First-principles data

Q: What does PBE give for P substituting for Sb (next to 1 Cd and 3 Sn) in CdSnSb2 [R3m] (1 in 14)?
A: The N(E) within ~0.4 eV of EF is 0.292 states/eV per atom.

Q: What does LDA give for Sn_Al in nickel monoaluminide (NiAl) [R-3m, #166] (1 of 16 replaced)?
A: The N(E) within ~0.4 eV of EF is 0.489 states/eV per atom.

Task: estimate the GFN1-xTB (tight binding) result for Si4C3Ge [Pmm2].
Answer: N(E) within ~0.4 eV of EF 0.113 states/eV per atom

Q: What does r2SCAN+D3(BJ)-ATM give for neutral Nb_Mo in MoNbS₂Se₂ [P3m1, #156] (periodic cell with 24 atoms) (remark: doubtful)?
A: The N(E) within ~0.4 eV of EF is 0.449 states/eV per atom.

Q: What does r²SCAN give for Nb_Hf (next to 2 S, 2 Se and 2 Te) in a sheet of Hf₂SSe₂Te (x_Nb = 12.5%)?
A: The N(E) within ~0.4 eV of EF is 0.300 states/eV per atom.

Task: estimate the WC result for Pd3Pt3Ga2 [Fmmm] (remark: doubtful).
Answer: N(E) within ~0.4 eV of EF 0.725 states/eV per atom

Task: estimate the PBEsol result for Hf_Zr in ZrTaAlC (zirconium tantalum aluminum carbide) [P-6m2, #187] (x_Hf = 25%).
Answer: N(E) within ~0.4 eV of EF 0.336 states/eV per atom

Q: What does PBEsol give for RuIr₃Si₈ (ruthenium iridium silicide) [Cmmm, #65]?
A: The N(E) within ~0.4 eV of EF is 0.442 states/eV per atom.

Q: What does PBE give for neutral Va_C (next to 6 Hf) in C₃Hf₃NZr [Pmmm, #47] (periodic cell with 32 atoms)?
A: The N(E) within ~0.4 eV of EF is 0.210 states/eV per atom.

Experiment gives Li (Im-3m) a plasma energy of 6.4 eV (Drude fit to optical data).
Q: What does PBE give for Li [Cmcm]?
A: The N(E) within ~0.4 eV of EF is 0.469 states/eV per atom, the Drude plasma energy ħω_p averaged over directions is 6.492 eV and the ρ0λ averaged over transport directions is 9.665 10⁻¹⁶ Ω m².

Task: estimate the PBE result for neutral N_P in AlGaNP [R3m, #160] (periodic cell with 52 atoms).
Answer: N(E) within ~0.4 eV of EF 0.147 states/eV per atom

Task: estimate the PBE+D3(BJ) result for MoS₂Se₂V [P-6m2, #187].
Answer: N(E) within ~0.4 eV of EF 0.378 states/eV per atom, spin polarization P close to the Fermi level -27.11 % and maximum local spin moment 0.667 Bohr magnetons

Task: estimate the LDA result for neutral Mo_Ti in MoS₂Se₂Ti [P3m1, #156] (periodic cell with 24 atoms).
Answer: N(E) within ~0.4 eV of EF 0.357 states/eV per atom

Q: What does PBEsol give for neutral Bᵢ in rock-salt zirconium nitride (periodic cell with 32 atoms)?
A: The N(E) within ~0.4 eV of EF is 0.287 states/eV per atom.

Task: estimate the r²SCAN result for hexagonal close-packed silver (remark: doubtful).
Answer: N(E) within ~0.4 eV of EF 0.256 states/eV per atom

Q: What does rev-vdW-DF2 give for intermetallic LiCaSn [P-6m2, #187]?
A: The N(E) within ~0.4 eV of EF is 0.461 states/eV per atom.